{"formula": "cubic Mo3Al2C", "sg": "#213", "xc": "r2SCAN meta-GGA", "volume [A^3/atom]": 13.4}
{"formula": "orthorhombic HgSnBi2", "sg": "#59", "xc": "DFT (PBEsol)", "crystal density [g/cm³]": 10.72, "decomposition energy (negative if stable) [meV atom⁻¹]": 39, "Fermi-level density of states [per eV per atom]": 0.46}
{"formula": "monoclinic Ca3Ni2In3(001) surface", "sg": "#12", "case": "nonmagnetic calculation", "xc": "r2SCAN meta-GGA", "surface energy γ [J/m²]": 0.86}
{"formula": "orthorhombic EuAg4Ga", "sg": "#65", "xc": "r2SCAN meta-GGA", "volume [A^3/atom]": 20.6}
{"formula": "rhombohedral NbW4(11-20) surface", "sg": "#166", "xc": "r2SCAN meta-GGA", "r2SCAN molecular adsorption energy of CO2 [eV]": -1.69}
{"formula": "rhombohedral LaHBrF(0001) surface", "sg": "#166", "xc": "r2SCAN meta-GGA", "ionization energy [eV]": 7.88}
{"formula": "monoclinic TiOF", "sg": "#14", "xc": "DFT (PBEsol)", "net magnetic moment μ [μ_B/atom]": 0.00}
{"formula": "tetragonal FeAl5", "sg": "#140", "xc": "r2SCAN meta-GGA", "volume [A^3/atom]": 15.7}
{"formula": "BaIBr", "sg": "Pnma", "case": "(112) surface", "xc": "r2SCAN+rVV10", "surface energy γ [J/m²]": 0.38}
{"formula": "triclinic Ru11TcO48", "sg": "#1", "xc": "r2SCAN+rVV10", "remark": "the magnetic order is undecided", "maximum local magnetic moment [μB]": 0.69, "magnetisation μ_0M [T]": 0.01, "energy of the lowest non-ferromagnetic order relative to the ferromagnetic state [meV per magnetic atom]": 0.0}
{"formula": "monoclinic MgSiAsP(221) surface", "sg": "#9", "xc": "r2SCAN meta-GGA", "surface energy γ [J/m²]": 0.84}
{"formula": "orthorhombic CoGa2Al", "sg": "#63", "xc": "r2SCAN meta-GGA", "net magnetic moment μ [μ_B/atom]": 0.00}
{"formula": "chalcopyrite ZnSnAs2", "sg": "I-42d", "xc": "r2SCAN meta-GGA", "ion-clamped dielectric constant (r²SCAN)": 13.98, "experiment": "electronic permittivity = 13 (in the basal plane)"}
{"formula": "orthorhombic CeTc4P2", "sg": "#65", "case": "pH: 7", "xc": "a Pourbaix diagram (r2SCAN, with tabulated energies of ions and oxides)", "aqueous decomposition free energy ΔG_pbx at 1.23 V and pH 7 [eV per atom]": 6.74, "dissolved plus gaseous atom fraction on an O- and H-free basis (pH = 7, E = 1.23 V) [%]": 86, "volume ratio of oxygen-containing solid products to the parent phase at pH 7 and 1.23 V": 0.4}
{"formula": "cubic In32P31F(100) surface", "sg": "#215", "xc": "r2SCAN+rVV10", "surface energy γ [J/m²]": 1.02}
{"formula": "AgMg2GaSe4", "sg": "I-42m", "case": "(101) surface", "xc": "r2SCAN meta-GGA", "surface energy γ [J/m²]": 0.52}
{"formula": "hexagonal Cu10Sn3(10-12) surface", "sg": "#176", "xc": "r2SCAN meta-GGA", "surface energy γ [J/m²]": 1.14}
{"formula": "orthorhombic Ta5Ru6Rh", "sg": "#71", "xc": "r2SCAN meta-GGA", "shear modulus G [GPa]": 104, "Young's modulus of elasticity [GPa]": 277}
{"formula": "rhombohedral ScIn3S6", "sg": "#146", "xc": "r2SCANh", "calculated lowest direct bandgap [eV]": 2.62, "calculated E_g (with SOC) [eV]": 2.48, "crystal density [g/cm³]": 4.41, "decomposition energy (negative if stable) [meV atom⁻¹]": 40}
{"formula": "cubic CaCd15O16", "sg": "#229", "xc": "HSE06 hybrid DFT", "calculated band gap [eV]": 1.08}
{"formula": "rhombohedral CaTaN2", "sg": "#166", "xc": "r2SCAN meta-GGA", "shear modulus G [GPa]": 158, "Young's modulus of elasticity [GPa]": 381}
{"formula": "orthorhombic Rh6CuIn5", "sg": "#65", "xc": "r2SCAN meta-GGA", "net magnetic moment μ [μ_B/atom]": 0.00}
{"formula": "orthorhombic GdBiSe3", "sg": "#62", "xc": "HSE06 hybrid DFT", "calculated lowest direct bandgap [eV]": 2.04, "calculated E_g (with SOC) [eV]": 1.32}
{"formula": "rock-salt ScN", "sg": "#225", "xc": "r2SCAN+rVV10", "ΔH_f [eV per atom]": -2.26, "experiment": "formation enthalpy = -284.5 kJ/mol (single crystal, 298 K)"}
{"formula": "Zr4PdGa", "sg": "I422", "case": "(112) surface", "xc": "r2SCAN meta-GGA", "surface energy γ [J/m²]": 1.76}
{"formula": "Cu2C3S3", "sg": "P-1", "case": "(110) surface", "xc": "the study of adsorption in HSE06+D4 (starting from r2SCAN's structures)", "HSE06+D4 adsorption energy of hydrogen [eV]": -0.42}
{"formula": "LiNbO3-type MgSnO3", "xc": "DD-r2SCANH with spin-orbit coupling", "minimum direct energy gap less the fundamental gap with the dielectric-dependent hybrid DD-r²SCANH [eV]": 0.11}
{"formula": "cubic Ta3Ga2N(110) surface", "sg": "#213", "xc": "BEEF-vdW, on RPBE's structures", "H adsorption energy (BEEF-vdW) [eV]": -1.06}
{"formula": "Sr4GaSb", "sg": "Pnma", "xc": "r2SCAN+rVV10", "crystal density [g/cm³]": 4.14, "decomposition energy (negative if stable) [meV atom⁻¹]": 0, "cohesive energy [eV per atom]": 2.98, "Fermi-level density of states [per eV per atom]": 0.04}
{"formula": "defect chalcopyrite ZnGa2Te4", "sg": "I-4", "xc": "HSE06 hybrid DFT", "calculated band gap [eV]": 1.89, "experiment": "band gap = 1.35 eV (defect chalcopyrite, 298 K, structure uncertain)"}
{"formula": "tetragonal Sr2MgTeO6", "xc": "HSE06 hybrid DFT", "calculated lowest direct bandgap [eV]": 4.70, "calculated E_g (with SOC) [eV]": 4.70}
{"formula": "Y5HfRh6", "sg": "Immm", "xc": "r2SCAN meta-GGA", "shear modulus G [GPa]": 33, "Young's modulus of elasticity [GPa]": 92}